Calculated properties

- β-PtO2 (Pnnm), -3% uniaxial strain along [001]: WC volume 11 Å³ per atom
- Mg3HgTe4 (R3m): MACE-MPA-0 (machine-learned potential) volume 35 Å³ per atom
- rhombohedral Zn2CdMg2O5 (R-3m, No. 166), +0.75% uniaxial strain along [1-100]: BEEF-vdW volume 11 Å³ per atom
- orthorhombic Mg3SSe2 (Immm, No. 71), +2% biaxial strain in the (001) plane: DFT (PBEsol) volume 20 Å³ per atom
- hexagonal Al4Sc3Ge2 (P-62m, No. 189): DFT-LDA volume 17 Å³ per atom
- hexagonal PtRhTa (P6_3/mmc, No. 194): r2SCAN meta-GGA volume 16 Å³ per atom
- hexagonal Cu2Ca2AsSb (P-6m2, No. 187), +1.2% biaxial strain in the (10-10) plane: HSE06 hybrid DFT volume 22 Å³ per atom
- cubic CuNaS (F-43m, No. 216): rSCAN volume 17 Å³ per atom
- In4Sn3Pb (C222): AM05 volume 27 Å³ per atom
- MoGe (P4/nmm): r2SCAN-L volume 15 Å³ per atom
- rhombohedral AlGa3InN5 (R3m, No. 160): DFT (PBEsol) volume 12 Å³ per atom
- trigonal V4Ta2C3N3 (P3m1, No. 156): MACE-MPA-0 (machine-learned potential) volume 10 Å³ per atom
- trigonal In2B4As3Sb3 (P3m1, No. 156): mBEEF volume 20 Å³ per atom
- BiPO4 (Cmcm): r2SCAN+rVV10 volume 13 Å³ per atom [experimental value: BiPO4 (P21/m): volume = 13.44 Å³/atom (diffraction)]
- rhombohedral BiSnCuTe (R3m, No. 160): DFT-LDA volume 30 Å³ per atom
- rhombohedral AgAuCl6 (R-3, No. 148): r2SCAN meta-GGA volume 24 Å³ per atom